{"compound": "1T-hafnium(IV) selenide", "system": "+3% (0001) biaxial strain", "method": "PBE", "calculated band gap [eV]": 0.35, "observed": "unstrained HfSe2 (CdI2-type layered hexagonal, P-3m1): band gap = 1.22 eV (single crystal, 300 K, optical absorption)"}
{"compound": "Tl3SbTe3", "space_group": "R3m, #160", "system": "sheared by +4.5% between the [1-100] and [0001] axes", "method": "PBE", "calculated band gap [eV]": 0.51}
{"compound": "LaLuO3 (lanthanum lutetium oxide)", "space_group": "Pnma, #62", "method": "PBEsol", "calculated band gap [eV]": 4.16, "observed": "optical gap = 5.6 eV (perovskite)"}
{"compound": "HfNb2N3", "space_group": "C2/m", "method": "PBE", "calculated band gap [eV]": 0.00}
{"compound": "NbMoS2Se2", "space_group": "P3m1, #156", "system": "(0001) plane strained biaxially by -3.6%, remaining dimensions unchanged", "method": "PBE+D3(BJ)", "calculated band gap [eV]": 0.00}
{"compound": "TaInF5", "space_group": "Immm, #71", "method": "PBE+D3(BJ)", "calculated band gap [eV]": 0.00}
{"compound": "ordered Sn0.5Ge0.5Si2N4", "space_group": "Pm, #6", "system": "under uniaxial strain of +1.2% in the [100] direction", "method": "PBE+D3", "calculated band gap [eV]": 2.77}
{"compound": "ordered In0.5GaAl0.5O3", "space_group": "R3, #146", "system": "+1.5% (0001) biaxial strain", "method": "PBEsol", "calculated band gap [eV]": 2.13}